Q: What does HSE06 give for the (010) facet of Pt2B [Pnnm] (5.6 Å slab) (remark: doubtful)?
A: The density of states N(E) averaged over approximately E_F ± 0.2 eV is 0.404 states/eV per atom.

Q: What does r²SCAN give for LaNiGeN [P4/nmm]?
A: The density of states N(E) averaged over approximately E_F ± 0.2 eV is 0.482 states/eV per atom.

Task: estimate the r2SCAN+SOC result for the (001) facet of LaIr4B4 [P4_2/n] (7.9 Å slab).
Answer: density of states N(E) averaged over approximately E_F ± 0.2 eV 0.365 states/eV per atom

Q: What does TM give for Co2AuCuSn4 [P-3m1]?
A: The density of states N(E) averaged over approximately E_F ± 0.2 eV is 0.597 states/eV per atom.

Q: What does r²SCAN give for the (001) facet of CrCo [Pmma] (4.3 Å slab)?
A: The density of states N(E) averaged over approximately E_F ± 0.2 eV is 1.410 states/eV per atom.

Q: What does r²SCAN give for the (11-20) surface of Ta3TiC2Sn2 [P3m1] (4.8 Å film)?
A: The density of states N(E) averaged over approximately E_F ± 0.2 eV is 0.376 states/eV per atom.

Q: What does HSE12s give for the (100) facet of Pd4Au3Sn [I4/mmm] (4.2 Å slab) (remark: doubtful)?
A: The density of states N(E) averaged over approximately E_F ± 0.2 eV is 0.399 states/eV per atom.

Q: What does rVV10 give for a free-standing 2D crystal of PtV2Se6 [C2/m] (2 layers thick)?
A: The density of states N(E) averaged over approximately E_F ± 0.2 eV is 0.388 states/eV per atom, the spin polarisation of the electronic states near the Fermi level is 44.39 % and the highest spin magnetic moment among all atomic sites is 1.157 Bohr magnetons.

Task: estimate the HSE12s result for the (101) surface of Nb2Si [I4/mcm] (7.8 Å film).
Answer: density of states N(E) averaged over approximately E_F ± 0.2 eV 0.632 states/eV per atom

Measurements on CaMn2Sb2 (P-3m1) find an ordered moment of 3.4 μB (for Mn, neutron diffraction).
Task: estimate the PBEsol result for CaMn2Sb2 [P-3m1] (remark: not the ground state).
Answer: density of states N(E) averaged over approximately E_F ± 0.2 eV 1.102 states/eV per atom, spin polarisation of the electronic states near the Fermi level -39.28 % and highest spin magnetic moment among all atomic sites 2.952 Bohr magnetons

Task: estimate the PBEsol result for the (10-10) facet of Sc2Co3Si [P6_3/mmc] (4.3 Å slab).
Answer: density of states N(E) averaged over approximately E_F ± 0.2 eV 1.064 states/eV per atom and highest spin magnetic moment among all atomic sites 1.018 Bohr magnetons

Task: estimate the HSE06 result for the (001) facet of Ti2NbGe6 [C222] (6.7 Å slab).
Answer: density of states N(E) averaged over approximately E_F ± 0.2 eV 0.645 states/eV per atom

Q: What does PBEsol give for the (001) facet of ZrNbSn [I4/mmm] (15.4 Å slab)?
A: The density of states N(E) averaged over approximately E_F ± 0.2 eV is 0.725 states/eV per atom.

Q: What does HSE06 give for the (11-20) facet of Ti4AuC2As [P-6m2] (6.2 Å slab)?
A: The density of states N(E) averaged over approximately E_F ± 0.2 eV is 0.418 states/eV per atom.

Task: estimate the PBEsol result for the (100) surface of Ir3Pt [I4/mmm] (7.7 Å film).
Answer: density of states N(E) averaged over approximately E_F ± 0.2 eV 1.385 states/eV per atom

Q: What does rev-vdW-DF2 give for a thin film exposing the (110) face of Ba2Pt3 (approximately 7 Å thick)?
A: The density of states N(E) averaged over approximately E_F ± 0.2 eV is 0.478 states/eV per atom.

Q: What does r2SCAN+SOC give for the (100) facet of ZrPS [P4/nmm] (3.6 Å slab)?
A: The density of states N(E) averaged over approximately E_F ± 0.2 eV is 0.883 states/eV per atom.

Task: estimate the r²SCAN result for the (110) facet of CaRhN [P4/mmm] (10.1 Å slab).
Answer: density of states N(E) averaged over approximately E_F ± 0.2 eV 0.380 states/eV per atom

Q: What does BEEF-vdW give for the (110) facet of MgAu2Bi [P4/mmm] (4.8 Å slab)?
A: The density of states N(E) averaged over approximately E_F ± 0.2 eV is 0.499 states/eV per atom.

Task: estimate the HSE06 result for the (100) surface of Ca2Ir2Al3 [C2/m] (9.4 Å film).
Answer: density of states N(E) averaged over approximately E_F ± 0.2 eV 0.457 states/eV per atom

Q: What does HSE06 give for the (10-10) facet of PdNiIn3 [P-3m1] (7.7 Å slab)?
A: The density of states N(E) averaged over approximately E_F ± 0.2 eV is 0.351 states/eV per atom.

Q: What does r2SCAN+rVV10 give for the (10-10) facet of NiZn2Al6 [P-62m] (6.0 Å slab)?
A: The density of states N(E) averaged over approximately E_F ± 0.2 eV is 0.361 states/eV per atom.

Task: estimate the r²SCAN result for the (11-20) facet of FeCo3Ni2 [P3m1] (4.9 Å slab).
Answer: density of states N(E) averaged over approximately E_F ± 0.2 eV 0.764 states/eV per atom, spin polarisation of the electronic states near the Fermi level -57.17 % and highest spin magnetic moment among all atomic sites 3.255 Bohr magnetons

Task: estimate the HISS result for LaBi2Sb2 [Cmcm].
Answer: density of states N(E) averaged over approximately E_F ± 0.2 eV 0.394 states/eV per atom

Task: estimate the LDA result for the (11-20) facet of Ti2GaN [R3m] (5.9 Å slab).
Answer: density of states N(E) averaged over approximately E_F ± 0.2 eV 0.731 states/eV per atom

Task: estimate the PBEsol result for the (100) facet of Y2Ge5 [Pmmn] (7.8 Å slab) (remark: doubtful).
Answer: density of states N(E) averaged over approximately E_F ± 0.2 eV 0.342 states/eV per atom

Task: estimate the HSE06 result for the (100) facet of Ti2PtAl3 [Cmmm] (9.5 Å slab).
Answer: density of states N(E) averaged over approximately E_F ± 0.2 eV 0.392 states/eV per atom

Task: estimate the rVV10 result for the (001) facet of MgGaAs [C2] (7.5 Å slab).
Answer: density of states N(E) averaged over approximately E_F ± 0.2 eV 0.080 states/eV per atom

Task: estimate the HSE06 result for La2PtPd2 [Immm].
Answer: density of states N(E) averaged over approximately E_F ± 0.2 eV 0.453 states/eV per atom

Q: What does PBEsol give for the (110) facet of LiPdH [P4/mmm] (21.4 Å slab)?
A: The density of states N(E) averaged over approximately E_F ± 0.2 eV is 0.145 states/eV per atom.

Task: estimate the HSE06 result for a (110) film of PdCuZnAl (about 11 Å thick, with Sn for the outermost Al).
Answer: density of states N(E) averaged over approximately E_F ± 0.2 eV 0.231 states/eV per atom

Task: estimate the rMS-RPBEl result for the (100) facet of Mo2RuNi [I4/mmm] (7.6 Å slab).
Answer: density of states N(E) averaged over approximately E_F ± 0.2 eV 0.864 states/eV per atom